ReCo₃ [P6₃/mmc, No. 194] / SevenNet-0 (machine-learned potential) / heat of formation -0.02 eV/atom
In₄GaSb₂As₃ [Cm, No. 8], +0.5% equibiaxial strain in (100) / GAM / cell volume per atom 32.8 Å³ per atom
α-bismuth ferrite, +1% equibiaxial strain in (11-20) / DFT-HSE06 / c lattice constant 14.12 Å / mass per unit volume 8.162 g/cc / mean nearest-neighbour distance 1.999 Å / distance from bismuth to the closest atom in its first coordination shell 2.218 Å / d_max from Bi to its first coordination shell 2.597 Å / lattice strain perpendicular to the (11-20) planes -0.599 % [experiment: unstrained BiFeO3 (R3c): a = 5.578, c = 13.865 Å (powder XRD), density = 8.4 g/cm³]
CaB₂F₈ [P-3m1, No. 164], +0.8% equibiaxial strain in (0001) / rev-vdW-DF2 / cell volume per atom 12.5 Å³ per atom [experiment: unstrained CaB2F8 (Pbca): volume = 12.56 Å³/atom (diffraction)]
MgZn3Hg2Te6 [C2], -0.8% biaxial strain in the (001) plane / PET-OMAD-S (machine-learned potential) / strain energy 0.550 meV atom⁻¹ / ⟨σ∥⟩ (tension positive) -0.363 GPa
CaGe2O5 [P-1] / DFT-PBEsol / cell volume per atom 11.4 Å³ per atom [experiment: volume = 11.35 Å³/atom (diffraction)]
LaAuO₃ [Ama2, No. 40], constrained to the LaCuO₃ lattice / DFT-PBEsol / G_VRH 57.67 GPa / aggregate Young's modulus Y (VRH) 153.8 GPa / νH 0.333 / speed of sound (longitudinal, polycrystalline) 4.968 km s⁻¹ / polycrystalline transverse sound velocity 2.483 km s⁻¹
tetragonal barium molybdate, under uniaxial strain of -3% in the [100] direction / DFT-HSE06 / cell volume per atom 16.7 Å³ per atom [experiment: unstrained BaMoO4 (I41/a): volume = 16.67 Å³/atom (298 K, diffraction)]